First-principles data

r2SCAN+rVV10 gives Sc₅SiTe₄ (R3̄m) a mean surface energy of the equilibrium shape of 0.97 J/m², a share of the equilibrium shape on its main form of face of 42 %, a flatness of the equilibrium shape of 1, an elongation of the equilibrium shape of 1.11, a sphericity of the equilibrium shape of 0.94 and a formation energy of a 5 nm particle of -1.082 eV per atom.

vdW-DF-cx predicts that PbBi₂Se₄ (R3̄m) has a formation energy of -0.4 eV per atom.

DFT-r2SCAN gives the Y₄In₂O(011) surface (P2₁/m) a work function of 3.5 eV.

HSE06, as a correction to r2SCAN+rVV10 gives the Cu₂ZnGeTe₃S(130) surface (Cm) an ionisation energy by HSE06 of 4.92 eV and an electron affinity by HSE06 of 4.28 eV.

r2SCAN+rVV10 gives the (111̄) facet of HgN₃ (mercurous azide) (P2₁/c) a surface energy of 0.2 J/m².

r2SCAN+rVV10 gives Cu₃SI (P2₁) a magnetic moment of 0.0 μB per atom.

r2SCAN+rVV10 predicts that the Gd₂Os(331) surface (Fm3̄m) has a work function of 3.0 eV.

DFT-r2SCAN predicts that Oᵢ in TiPtSi (Pnma) has a binding energy of one added O atom of 2.06 eV, a volume that one added O atom takes up of 8.0 Å³ and a change of the cell's net moment with one O atom added of 0.00 μB.

DFT-r2SCAN predicts that BaSi₆ON₈ (Imm2) has a magnetic moment of 0.0 μB per atom.

RPBE predicts that the LuNiRu(011) surface (Imma) has an adsorption energy of H by RPBE of -0.76 eV.

an optimally tuned hybrid with spin-orbit coupling predicts that GeSCl₂ (Pnna) has a calculated band gap of 5.9 eV.

DFT-HSE06 gives Cu₂ZnSiS₄ (copper zinc silicon sulfide) (Pmn2₁) a volume of 18 Å³ per atom. Experiment gives it a volume of 18.26 Å³/atom (296 K, diffraction).

HSEsol gives Mg8Cd7GeSe8S8 (Cm) a volume of 25 Å³ per atom.

DFT-r2SCAN predicts that ScMnRh₂ (P4/mmm) has a volume of 15 Å³ per atom.

G0W0@r2SCAN predicts that GaNbO₄ (gallium niobate) (C2/m) has a calculated excess of the least direct gap over the band gap by G0W0, before the exciton of 0.21 eV.

DFT-r2SCAN gives PdSbO₄ (Cmmm) a magnetic moment of 0.0 μB per atom.